Computed values

r2SCAN gives F1 Li5 Mg3 Mo1 O8 [R3] a formation energy of -2.57 eV per atom. r2SCAN+U predicts that Mn3 O6 Te1 [R-3] has a formation energy of -1.80 eV per atom. PBE predicts that Cl4 Cr1 Li1 [P2/c] has a formation energy of -1.35 eV per atom. r2SCAN gives B8 Ca1 O16 Sr3 [P1] a formation energy of -2.92 eV per atom. PBEsol gives F3 Tl1 Zn1 [Pm-3m] a formation energy of -2.07 eV per atom. r2SCAN gives Hf3N4 [Fd-3m] a formation energy of -1.86 eV per atom. r2SCAN+rVV10 gives Cs4RaNp3O12 [Amm2] a formation energy of -2.87 eV per atom. r2SCAN+rVV10 predicts that epsilon-Zn(OH)2 has a formation energy of -1.30 eV per atom. When it is measured, the formation enthalpy is -153.74 kcal/mol (ε, 298.15 K). r2SCAN predicts that C1 Pt3 Sc5 [P6_3/mcm] has a formation energy of -1.06 eV per atom. r2SCAN gives RaAc2AgO5 [P4/mbm] a formation energy of -2.63 eV per atom. r2SCAN gives Ba2RhNbO6 [Cmcm] a formation energy of -2.64 eV per atom. r2SCAN gives Pt1 Si3 Y2 [P6/mmm] a formation energy of -1.09 eV per atom. r2SCAN gives LiFeSi2O6 [C2/c] a formation energy of -2.59 eV per atom. r2SCAN+rVV10 gives C6 Cs1 N3 [Cmcm] a formation energy of -0.06 eV per atom. r2SCAN+U predicts that F4 Fe1 Li1 [P-42_1m] has a formation energy of -2.82 eV per atom. r2SCAN gives N1 O1 Ta1 [P2_1/m] a formation energy of -2.09 eV per atom. r2SCAN predicts that Rh2 Sc1 Si2 [I4/mmm] has a formation energy of -1.09 eV per atom. PBE gives Li4Al3F13 [P-43m] a formation energy of -3.23 eV per atom. r2SCAN gives ZrCo2 [R-3m] a formation energy of -0.20 eV per atom. When ZrCo2 (Fd-3m) is measured, the formation enthalpy is -0.371 eV/atom (298 K, direct synthesis calorimetry). PBE predicts that Ba1 Cu1 N1 [C2/c] has a formation energy of -0.36 eV per atom. r2SCAN predicts that YPt2Al [R-3m] has a formation energy of -1.20 eV per atom. r2SCAN predicts that Mn4Si [C2/m] has a formation energy of -0.12 eV per atom. r2SCAN gives Ca1 Ga4 Mn6 Sn2 [Amm2] a formation energy of -0.22 eV per atom. r2SCAN predicts that Cd5 Cu2 Rb4 S8 [P-42m] has a formation energy of -0.88 eV per atom.